Computed values

Within DD-PBE0, CdZn<sub>5</sub>Te<sub>6</sub> (P3m1) is found to have a theoretical band gap of 1.75 eV.
Within PBEsol+D3(BJ), ordered Mg<sub>0.5</sub>Zn<sub>0.5</sub>GeAs<sub>2</sub> (Pc) is found to have a theoretical band gap of 0.46 eV.
BaYAgSSe<sub>2</sub> (Cmcm) was studied in HSE06, where its theoretical band gap equals 2.24 eV.
Within HSE12s, CuNiP (F-43m) is found to have a theoretical band gap of 0.00 eV.
kesterite Cu2ZnSnSe4 (I-4) (-3% uniaxial strain along [001]) was studied in HLE16, where its theoretical band gap equals 0.55 eV. Experimentally, unstrained Cu2ZnSnSe4 (kesterite, I-4) has a band gap of 1.0 eV (approximate value).
Within HISS, ordered AuAlSe<sub>0.5</sub>S<sub>1.5</sub> (C2) is found to have a theoretical band gap of 2.94 eV.
SrTiO<sub>3</sub> (strontium titanate) (R-3) was studied in HISS, where its theoretical band gap equals 6.19 eV. As measured, SrTiO3 (perovskite, Pm-3m) has a band gap of 3.3 eV.
BeHgS<sub>2</sub> (I-42d) was studied in HSE06, where its theoretical band gap equals 2.54 eV.